Simulation summary

1. NbFeAs [P-62m]: PBEsol+SOC (remark: not the ground state) average DOS within approximately ±0.2 eV of the Fermi level 0.836 states/eV per atom, largest atomic spin magnetic moment 0.453 Bohr magnetons, largest magnitude of the atomic orbital moment μ_L 0.018 Bohr magnetons
2. HfW2N [P4/nmm], on the lattice of HfTa2N: HSE06 hybrid DFT average DOS within approximately ±0.2 eV of the Fermi level 0.421 states/eV per atom
3. VMoS2Se2 [R3m], -2.4% biaxial strain in the (0001) plane: rev-vdW-DF2 average DOS within approximately ±0.2 eV of the Fermi level 0.309 states/eV per atom, degree of spin polarisation around E_F -17.99 %, largest atomic spin magnetic moment 0.649 Bohr magnetons, strain-induced change in total energy 15.40 meV/atom, mean biaxial stress (tension positive) -5.581 GPa
4. Ir3Ni2GeSi4 [Amm2]: DFT (PBEsol) average DOS within approximately ±0.2 eV of the Fermi level 0.449 states/eV per atom
5. MoPd2 [Immm]: WC average DOS within approximately ±0.2 eV of the Fermi level 0.688 states/eV per atom, average Fermi velocity 4.580 10⁵ m/s
6. Co3N [P6322]: HSE06 hybrid DFT average DOS within approximately ±0.2 eV of the Fermi level 0.087 states/eV per atom, degree of spin polarisation around E_F 40.67 %, largest atomic spin magnetic moment 1.426 Bohr magnetons
7. Ti3PtSi4 [Pm], +0.75% uniaxial strain along [001]: rSCAN average DOS within approximately ±0.2 eV of the Fermi level 0.562 states/eV per atom
8. Pb2CGe [R3m], +1.5% uniaxial strain along [0001], other dimensions held: DFT (PBEsol) average DOS within approximately ±0.2 eV of the Fermi level 0.278 states/eV per atom, average Fermi velocity 5.638 10⁵ m/s, strain-induced change in total energy 1.567 meV/atom, uniaxial normal stress (compression negative) 1.361 GPa
9. Sn2Te3 [R-3m], +3% biaxial strain in the (0001) plane: optB88-vdW average DOS within approximately ±0.2 eV of the Fermi level 0.568 states/eV per atom
10. Mo2GaC [C2/m]: HSE06 hybrid DFT (remark: doubtful: differences from other cells or methods may come from unequal k-meshes, smearings or other settings) average DOS within approximately ±0.2 eV of the Fermi level 0.344 states/eV per atom
11. CaMn2P2 [I4/mmm], -0.5% biaxial strain in the (001) plane: DFT-LDA average DOS within approximately ±0.2 eV of the Fermi level 0.781 states/eV per atom, degree of spin polarisation around E_F -28.02 %, largest atomic spin magnetic moment 0.917 Bohr magnetons; vs observed: CaMn2P2 (P-3m1): ordered moment = 4.2 μB (for Mn, give or take 0.5, at a low temperature, by neutron diffraction, on a single crystal)
12. Rh3Co2 [R-3m]: optPBE-vdW average DOS within approximately ±0.2 eV of the Fermi level 1.433 states/eV per atom, degree of spin polarisation around E_F -13.97 %, largest atomic spin magnetic moment 1.732 Bohr magnetons
13. Hf2Nb2WC5 [R3m], +1.6% biaxial strain in the (0001) plane: r2SCAN+SOC average DOS within approximately ±0.2 eV of the Fermi level 0.263 states/eV per atom
14. Zr3NiGe2Si2 [Pmm2], at 20 GPa: optB88-vdW average DOS within approximately ±0.2 eV of the Fermi level 0.374 states/eV per atom
15. MoNiAg2Al6 [Amm2]: DFT-LDA average DOS within approximately ±0.2 eV of the Fermi level 0.339 states/eV per atom
16. ReNb2S3Se3 [P3m1]: r2SCAN+rVV10 average DOS within approximately ±0.2 eV of the Fermi level 0.876 states/eV per atom